Calculated properties

MS2 run on MnVAs₂Br₂ (Pm) finished: largest spin moment on one atom = 3.243 μB
PBE run on YTaO4 (I41md) finished: volume = 13.5 Å³ per atom [experimental value: YTaO4 (P2/c): volume 12.22 Å³/atom (diffraction)]
LDA run on Ti₃Cu₂Al (Pmmn) finished: volume = 14.1 Å³ per atom
WC run on InBN₂ (P3m1) finished: mean electron effective mass = 0.18 electron masses
PW91 run on ZrN (P-6m2) finished: density of states within about 0.2 eV of the Fermi level = 0.772 states/eV per atom
PBE run on InGaAl₂N₄ (P4̄2m), uniaxial strain ε = -1% along [100] finished: volume = 12.1 Å³ per atom
MACE-MPA-0 (machine-learned potential) run on CuCNTe (R3m) finished: elastic constant C44 = 9.33 GPa, Poisson's ratio (Hill average) = 0.364, longitudinal speed of sound in a polycrystal = 3.805 km/s, transverse speed of sound in a polycrystal = 1.758 km/s, elastic Debye temperature = 204.7 K
LDA run on CrS₂, two-dimensional structure finished: mean distance to the nearest neighbour = 2.261 Å, height between the outermost atoms = 2.952 Å, lattice constant a = 2.967 Å, mean distance from the Cr site to its 6 nearest neighbours = 2.261 Å
LDA run on Fe₂PtNi (Pmmm), +1.6% biaxial strain in (010), no Poisson relaxation finished: density of states within about 0.2 eV of the Fermi level = 0.730 states/eV per atom, mean Fermi velocity = 3.528 10⁵ m/s, spin polarisation near the Fermi level = -38.10 %, largest spin moment on one atom = 2.620 μB
PET-MAD-S 1.6 (machine-learned potential) run on Ga₂Al₂N₃Sb (Pm) finished: volume = 15.5 Å³ per atom
PBEsol run on InGaO₃ II (remark: without LO-TO splitting) finished: highest zone-center phonon frequency = 648 cm⁻¹
Tersoff (force field) run on SiGe (Pm), -3% uniaxial strain along [001] finished: energy relative to the unstrained cell = 8.643 meV/atom, uniaxial stress, positive in tension = -4.270 GPa
HSE06 run on ScInN₂ (P4/mmm), +1.12% shear, axes [100] and [001] finished: computed smallest direct gap = 2.058 eV
PET-OMat-S (machine-learned potential) run on YInN₂ (R3̄m) finished: shear modulus (Hill average) = 89.90 GPa, Young's modulus (Hill average) = 225.9 GPa, elastic constant C11 = 295.1 GPa, elastic constant C12 = 95.20 GPa, elastic constant C13 = 80.91 GPa, elastic constant C33 = 288.3 GPa
PBE run on Pb₂SSe (R3m) finished: lowest optical phonon at the zone centre (negative if imaginary) = 14.89 cm⁻¹
revPBE run on Ti3GeO8 (Cm), +1.5% biaxial strain in the (100) plane (remark: doubtful) finished: hole mass (harmonic mean over directions) = 2.013 m_e
MACE-MPA-0 (machine-learned potential) run on In₄Al₂N₃As₃ (Pmm2), (001)-plane biaxial strain: -3% (remark: doubtful: it relaxed to a cell whose proportions differ from the given one's by over 8%) finished: energy relative to the unstrained cell = 6.227 meV/atom, mean in-plane stress, positive in tension = -1.819 GPa
MACE-MPA-0 (machine-learned potential) run on SrMnSn2 (I4/mmm) (remark: not the ground state) finished: elastic constant C44 = 17.56 GPa, Poisson's ratio (Hill average) = 0.305, longitudinal speed of sound in a polycrystal = 3.130 km/s, transverse speed of sound in a polycrystal = 1.657 km/s, elastic Debye temperature = 180.2 K
r2SCAN run on Li2Pd4BiAsO8 (P4mm) finished: computed smallest direct gap = 1.104 eV
r2SCAN run on Mg₂Cu₃O₅ (Imm2) finished: lattice constant a = 3.209 Å, lattice constant b = 15.78 Å, lattice constant c = 4.516 Å, density = 4.636 g/cm³, mean distance to the nearest neighbour = 1.934 Å
PBE run on Na4Au2SbAs (Amm2) finished: hole mass (harmonic mean over directions) = 0.303 m_e
PBE run on WVCN (Pmm2), pressure: 4 GPa finished: lattice constant a = 2.763 Å, lattice constant b = 2.843 Å, lattice constant c = 4.878 Å, density = 11.30 g/cm³, mean distance to the nearest neighbour = 2.129 Å
HSE06@PBE run on CuAu-type InGaP₂, (001)-plane biaxial strain: +2% finished: computed smallest direct gap = 1.341 eV [experimental value: unstrained Ga0.5In0.5P (alloy, F-43m): band gap 1.9 eV (298 K, direct, disordered, lattice-matched to GaAs, spectroscopic ellipsometry)]
Tersoff (force field) run on 8H-SiC (P6₃mc), (0001)-plane biaxial strain: -1.5% finished: volume = 10.1 Å³ per atom [experimental value: unstrained SiC (8-layer polytype, P63mc): volume 10.34 Å³/atom (diffraction)]